First-principles data

PBE predicts that BaSrRuO4 (I4mm) (+2% biaxial strain in the (001) plane) has a density of states within about 0.2 eV of the Fermi energy of 0.691 states/eV per atom, a ΔE vs. the undeformed cell of 9.392 meV atom⁻¹ and an average in-plane stress (tensile positive) of 4.650 GPa.
r2SCAN gives Ta2Nb3N5 (R-3m) (at 5 GPa) a density of states within about 0.2 eV of the Fermi energy of 0.430 states/eV per atom.
PBEsol gives MgCd$_3$Se$_3$Te (P3m1) (under uniaxial strain of +0.5% in the [11$\bar{2}$0] direction) a directionally averaged hole effective mass (harmonic mean) of 0.318 m_e, a ΔE vs. the undeformed cell of 0.076 meV atom⁻¹ and a stress along the uniaxial loading direction (positive for tension) of 0.196 GPa.
GFN1-xTB (tight binding) predicts that Bi$_5$SbSe$_6$ (P3m1) (strained +2.25% in shear between [1$\bar{1}$00] and [0001]) has a ΔE vs. the undeformed cell of 0.742 meV atom⁻¹ and a shearing stress (τ) of 0.542 GPa.
PBE gives AlGaNP (R3m) (pressurized to 6 GPa) a ΔV/V of -5.229 %.
r2SCAN gives Ir$_2$ThSi$_2$ (P4/nmm) ((001)-plane biaxial strain: -1.5%) a computed energy gap of 0.0 eV. When unstrained Ir2ThSi2 (P4/nmm) is measured, the band gap is 0 eV (a metal, no gap).
PBE predicts that AlGaInP$_3$ (Imm2) has a volume per atom of 23 Å³/atom.
PBEsol predicts that HfZr2SiO8 (Pmmm) has an E$_{form}$ of -3.2 eV/atom.